Calculated properties

With the Boltzmann equation for a metal (r²SCAN, scaled by Ziman's formula, with PBEsol's spin-orbit correction), we obtain for HfTe3 in P21/m a phonon contribution to the resistivity at 77 K from Ziman's formula with the r2SCAN functional and any spin-orbit coupling (SOC) correction of 20.17 μΩ·cm.

Calculations on the manganese iridium oxide MnIrO4 in #109 with r²SCAN+rVV10 yield a mean atomic volume of 9.9 Å³/atom.

With r2SCAN, we obtain for the Ta-Pt compound TaPt3 in #59 a total magnetic moment per atom of 0.00 Bohr magnetons per atom.

Calculations on Ba2ZnTeO6 in #166 with r2SCAN yield a total magnetic moment per atom of 0.00 Bohr magnetons per atom.

With r²SCAN+rVV10, we obtain for Hg3Te2Br2 in #199 a total magnetic moment per atom of 0.00 Bohr magnetons per atom.

With HSE06, we obtain for the calcium tin oxide Ca3Sn2O7 in #36 a computed energy gap of 4.53 eV.

With r2SCAN, we obtain for the calcium bismuth fluoride Ca2BiF in #129 a computed energy gap of 0.69 eV.

Calculations on Mg2SnSiAs4 in I-4 with HSE06 yield a computed energy gap of 1.84 eV.

With DD-RSH-CAM with spin-orbit coupling, we obtain for Cu3SbS3 in P212121 a computed energy gap of 2.09 eV. As measured, Cu3SbS3 (I-43m) has a band gap of 1.0 eV (approximate).

With r²SCAN+rVV10, we obtain for ordered Hf0.2Ti0.8Te2 in #12 a mean atomic volume of 28.0 Å³/atom.

Calculations on the scandium bismuth telluride Sc2BiTe in #166 with r2SCAN yield a total magnetic moment per atom of 0.00 Bohr magnetons per atom.

Calculations on ordered SrSe0.75S0.25 in #166 with r2SCAN yield a mean atomic volume of 30.0 Å³/atom.

With r²SCAN+rVV10, we obtain for ordered Sn0.125Si0.875 in #215 a mean atomic volume of 21.6 Å³/atom.

Calculations on a (001) slab of zirconium telluride ZrTe4 in #11 with r²SCAN+rVV10 yield a surface formation energy of 0.14 J/m2.

Calculations on MgCN2 in #166 with HSE06 yield a computed min. direct gap of 5.90 eV.

With the bands' velocities (r²SCAN, with PBEsol's spin-orbit correction), we obtain for the tantalum selenide Ta2Se in #129 an unscreened free-carrier plasma energy (r2SCAN meta-GGA, any SOC correction included) of 2.14 eV.

With r2SCAN, we obtain for a (110) slab of zirconium aluminum nitride Zr4AlN2 in #63 a vacuum work function of 2.97 eV.

Calculations on the Sc-Rh-Cu compound Sc2RhCu in #51 with r²SCAN, from the Fermi surface yield an average plasma frequency of 4.55 eV.

With linear response in r²SCAN, we obtain for the zirconium nickel carbide Zr3NiC in #63 an EPC constant λ of 0.32.

Calculations on K2Se2O7 in #15 with HSE06+D3 yield a mean atomic volume of 16.0 Å³/atom.

With r²SCAN, for the best-conducting or the mean polarisation, we obtain for the Sc-Os compound Sc11Os4 in #225 (remark: above a zero of ε1 at 1.04 eV that is too damped to count) an energy ħω_pl of the lowest plasma resonance (highest-conductivity or mean polarisation) of 14.02 eV.

Calculations on Ca5Ga2Sb6 in Pbam with Boltzmann equation in r²SCAN+rVV10 yield an off-diagonal fraction κ_OD/κ_L at 300 K (BTE, r2SCAN) of 11.39 %, a highest-to-lowest directional ratio of lattice thermal conductivity κ_l at 300 K obtained by solving the BTE with r2SCAN force constants of 2.00, a smallest eigenvalue of the κ_L tensor at 300 K (r2SCAN-BTE) of 1.26 W m⁻¹ K⁻¹, an average phonon linewidth-to-frequency ratio at 300 K from the Boltzmann transport equation with r2SCAN of 1.99 % and a direction-averaged lattice thermal conductivity κ_L at 300 K from dispersion-corrected r2SCAN of 1.69 W m⁻¹ K⁻¹.

With HSE06, we obtain for h-TbInO3 a mean atomic volume of 14.1 Å³/atom. As measured, TbInO3 (P63cm) has a volume of 14.14 Å³/atom (273 K, diffraction).

Calculations on NiAs-type PtBi with r2SCAN yield a shear modulus of 32 GPa and a tensile modulus of 89 GPa.

With r²SCAN+rVV10, we obtain for the Na-Hg-Pb compound Na2HgPb in #63 a mean atomic volume of 27.9 Å³/atom.

With PBEsol, we obtain for the Zr-Tc-Au compound Zr6Tc5Au in #164 an electrical resistivity of a square nanowire 8 nm wide at 300 K of 35.7 μΩ·cm.

With PBE0, we obtain for hexagonal YGaO3 in P63cm a PBE0 band gap of 5.47 eV.

Calculations on the (11-22) surface of GdFe4B in P6/mmm with r2SCAN yield a vacuum work function of 3.67 eV.

With r2SCAN, we obtain for ScPdSn in P-62m a shear modulus of 53 GPa and a tensile modulus of 137 GPa.

With r2SCAN, we obtain for the potassium thallium oxide KTlO2 in #194 a mean atomic volume of 15.7 Å³/atom.

With r2SCAN, we obtain for the bismuth osmium oxide Bi6OsO12 in #2 (remark: the magnetic order is undecided) a highest magnetic moment on any atom of 0.85 Bohr magnetons, a μ_0M of 0.00 T and an absolute value of the spin polarization at E_F of 0.00 %.

With r2SCAN, we obtain for FeB-type TiSi in #62 a r2SCAN square-wire resistivity ρ (w = 8 nm, T = 300 K, any SOC correction included) of 55.3 μΩ·cm, an electron mean free time in the Drude model at 300 K of 38.9 fs, a phonon contribution to the resistivity at 77 K from Ziman's formula with the r2SCAN functional and any spin-orbit coupling (SOC) correction of 1.56 μΩ·cm, an intraband plasma energy at the r2SCAN level of 2.46 eV, a d ln ρ_e-ph/dT at T = 300 K (r2SCAN, SOC-corrected where applicable) of 0.421 % per K and a maximum-to-minimum directional resistivity ratio from r2SCAN with any spin-orbit coupling correction of 1.05.